First-principles data

Compound  Symmetry  Case  Method  Remark  Highest zone-center phonon frequency [cm-1]  lab value
S8Sn3Zr  #166  under biaxial strain of +1.5% in the (0001) plane  PBEsol  without LO-TO splitting  323  -
AsIn  -  under biaxial strain of +1.5% in the (110) plane  PBEsol+D3(BJ)-ATM  without LO-TO splitting  213  unstrained AsIn (F-43m): highest zone-centre phonon 215 cm⁻¹ (polycrystal, far-infrared reflectivity)
Al2GaP3  #156  -  PBE+D3  without LO-TO splitting  446  -
ordered InAs0.5Sb0.5  #156  -  SevenNet-0 (machine-learned potential)  without LO-TO splitting  181  -
CoNiSi4  #123  -  MACE-MPA-0 (machine-learned potential)  without LO-TO splitting  362  -
BaMgC2O6  R-3m  +1.5% biaxial strain in the (10-10) plane  PBE  without LO-TO splitting  1416  -
rock-salt TiN  Fm-3m  +0.5% uniaxial strain along [110]  PET-OMAD-S (machine-learned potential)  without LO-TO splitting  538  -
In4AlN2As3  C2  -  PBEsol  without LO-TO splitting  624  -
PbGe2C  P3m1  -  LDA  without LO-TO splitting  706  -
1T-HfSe2  #164  under biaxial strain of +1.6% in the (0001) plane  PET-OMAD-S+D3(BJ) (machine-learned potential)  without LO-TO splitting  217  -
Pb2TiRuO6  P4/mmm  -  PET-OMat-S (machine-learned potential)  without LO-TO splitting  635  -
ZrTa2NbN4  P2/m  -  MACE-MPA-0 (machine-learned potential)  without LO-TO splitting  484  -
Mn2NiPt  #47  under biaxial strain of +1.5% in the (001) plane  RPBE  doubtful; without LO-TO splitting  273  -
Al4As2Ga3P5  #160  -  PET-OMAD-S (machine-learned potential)  without LO-TO splitting  456  -
ordered PtSi0.5Ge0.5  #26  -  SevenNet-0 (machine-learned potential)  without LO-TO splitting  366  -
MoN2Ti  #164  -  PBEsol  without LO-TO splitting  623  -